Calculated properties

Ti2MoC2Si in No. 186, Al incorporated on the Ti sublattice (Al_Ti) (3-fold site), on 1 of 16 sublattice sites
functional: HSE06 hybrid DFT
ΔE_sub: 2.46 eV

Sr3HfFe2O9 in No. 164
functional: r2SCAN meta-GGA
ΔEf: -2.75 eV atom⁻¹

Hf3Ti2Sb3 in No. 193, neutral Sb-on-Ti antisite (Sb_Ti), supercell size: 32 atoms
functional: r2SCAN meta-GGA
density of states N(E) averaged over approximately EF ± 0.4 eV: 0.731 states/eV per atom

ilmenite-type ZnSnO3 in R-3, Pb substituting for Zn, 1 in 8
functional: HSE06 hybrid DFT
calculated widest band gap in the vicinity of the Fermi level: 2.025 eV
calculated HOMO-LUMO gap: 2.025 eV
expt.: undoped ZnSnO3 (R-3): optical gap 3.7 eV (at an unstated temperature, by optical absorption)

Ta4NbW in P4/mmm, (110) surface, 6.9 Å film
functional: DFT (PBEsol)
calculated bandgap: 0.00 eV

TaTi7Si7Ge in Pm, neutral Si vacancy (site 1 of 7), 32-atom cell
functional: DFT (PBEsol)
avg. 1NN radial relaxation around the defect (+ outward, − inward): -0.021 Å
maximum displacement of a host atom from its unrelaxed position: 0.068 Å

(10-10) Mg2Ir3Sb surface in No. 164, film thickness 7.7 Å
functional: DFT (PBEsol)
density of states N(E) averaged over approximately EF ± 0.2 eV: 0.663 states/eV per atom

Pt6Pd2B in No. 225, Cu incorporated on the Pt sublattice (Cu_Pt), on 1 of 24 sublattice sites
functional: HSE06 hybrid DFT
remark: doubtful: it includes the strain energy of another functional's geometry
ΔE_sub: -0.53 eV

(1 0 0) ordered Cd0.25Zn0.75O surface in No. 121, film thickness 9.4 Å
functional: HSEsol
IP: 7.25 eV

PtVMoSe6, neutral missing Se atom (Va_Se) (next to 2 Mo and 1 Pt) in a sheet, supercell size: 27 atoms
functional: HSE06 hybrid DFT
density of states N(E) averaged over approximately EF ± 0.4 eV: 0.285 states/eV per atom

Na2TlFeO4 in No. 10
functional: HSE06 hybrid DFT
calculated widest band gap in the vicinity of the Fermi level: 2.609 eV
calculated HOMO-LUMO gap: 2.609 eV
max. atomic spin moment ms: 4.192 μ_B

BaGaF5 in C2/c
functional: HSE06 hybrid DFT
ρ_calc: 4.075 g/cm^3
avg. NN distance rNN: 1.986 Å
cell parameter a: 9.578 Å
lattice constant b: 7.018 Å
c-axis length: 8.029 Å
angle β between the conventional lattice vectors a and c: 114.2 deg